Computed values

r2SCAN run on Al1 La1 Si1 (I41md) finished: cell volume per atom = 23 Å³ per atom
PBE run on LiSrP (P-62m) finished: cell volume per atom = 22 Å³ per atom
r2SCAN+rVV10 run on LuFeO3 (P63/mmc) finished: cell volume per atom = 12 Å³ per atom; vs measured: LuFeO3 (Pnma): volume = 10.94 Å³/atom (diffraction)
r2SCAN run on Al1 C1 O1 Y1 (P63mc) finished: cell volume per atom = 13 Å³ per atom
r2SCAN+rVV10 run on Ce1 F6 Mg1 (Fm-3m) finished: cell volume per atom = 18 Å³ per atom
r2SCAN run on Ga1 Na1 Sn5 (C2) finished: cell volume per atom = 32 Å³ per atom
PBE run on Al1 La1 S3 (Pnma) finished: cell volume per atom = 20 Å³ per atom
r2SCAN+rVV10 run on Ag1 Bi1 Se2 (P63mc) finished: cell volume per atom = 25 Å³ per atom; vs measured: Ag1 Bi1 Se2 (R-3m): volume = 24.77 Å³/atom (diffraction)
r2SCAN+rVV10 run on Cs3RbSrCl6 (R-3c) finished: cell volume per atom = 36 Å³ per atom
r2SCAN run on F2 Ga1 H1 O1 (Cc) finished: cell volume per atom = 9 Å³ per atom
r2SCAN+U run on Mn2 O6 Os1 V1 (P1) finished: cell volume per atom = 11 Å³ per atom
r2SCAN+rVV10 run on Bi3 Te10 Tl5 Tm2 (Cmcm) finished: cell volume per atom = 34 Å³ per atom
r2SCAN run on Li2ThGe2 (P4/nmm), no spin finished: cell volume per atom = 19 Å³ per atom
r2SCAN run on rock-salt LiCl (Fm-3m) finished: cell volume per atom = 17 Å³ per atom; vs measured: volume = 17.00 Å³/atom (diffraction)
r2SCAN run on Ni4 Si4 Sr1 (P42/nmc) finished: cell volume per atom = 14 Å³ per atom
r2SCAN run on Ca1 Si2 Sr1 Zn2 (P-3m1), without spin polarization finished: cell volume per atom = 22 Å³ per atom